DFT results

Calculations on IrCo2Ni2 (P4/m) (1/1 SL) with WC yield a N(E) within ~0.4 eV of E_F of 1.461 states/eV per atom, a near-E_F spin polarization of -19.83 % and a maximum atom-resolved spin moment of 1.486 Bohr magnetons. Calculations on Hf2Nb2C2SeS (P3m1) (2/2 SL) with PET-OMAD-S (machine-learned potential) yield a formation energy per atom of -1.10 eV atom⁻¹. With r2SCAN+SOC, we obtain for A15 Mo3Ga (Pm-3n) a volume of 15.1 Å^3/atom. In experiments on it, the volume is 15.06 Å³/atom (65 K, diffraction). With PBEsol+DMFT, we obtain for WCo5 (Cmmm) a theoretical band gap E_g of 0.00 eV. With r2SCAN, we obtain for IrRuO4 (P21/c) (1/1 SL) a N(E) within ~0.4 eV of E_F of 0.555 states/eV per atom. With r2SCAN, we obtain for La2FeRuGe2 (P-4m2) (1/1 SL) a N(E) within ~0.4 eV of E_F of 0.750 states/eV per atom, an isotropic shear modulus μ (Hill approximation) of 35.57 GPa, an aggregate Young's modulus Y (VRH) of 91.20 GPa, a Poisson's ratio (Voigt–Reuss–Hill average) of 0.282, a polycrystalline longitudinal sound velocity of 3.956 km/s and a polycrystalline transverse sound velocity of 2.180 km/s. Calculations on ordered Hf0.5Zr0.5O2 (P21) (4/4 SL) with HSE06 (remark: doubtful) yield a directionally averaged hole effective mass (harmonic mean) of 2.715 m0. Calculations on TiCoCu (Cmcm) with SevenNet-0 (machine-learned potential) (remark: doubtful: it relaxed to a cell whose proportions differ from the given one's by over 8%) yield a volume of 12.6 Å^3/atom.